According to DFT (LDA), tetragonal MgHfZn (space group #129) has a density of states within about 0.2 eV of the Fermi level of 0.557 states/eV per atom. According to DFT-r2SCAN, monoclinic Ba2V3O9 (space group #4) (remark: without LO-TO splitting) has a top optical phonon of 948 cm⁻¹. Measurements on Ba2BiNbO6 (double perovskite, R-3) find a band gap of 2.8 eV (film, 300 K, UV-vis-NIR absorption). At the GW (G₀W₀@r2SCAN) level, monoclinic Ba2BiNbO6 (space group #12) shows a calculated band gap of 3.00 eV. According to DFT-HSE06, tetragonal SrAgSi3 (space group #107) (+2.4% biaxial strain parallel to (110)) has a density of states within about 0.2 eV of the Fermi level of 0.189 states/eV per atom, an energy relative to the unstrained cell of 8.254 meV/atom and a mean in-plane stress, positive in tension of 2.720 GPa.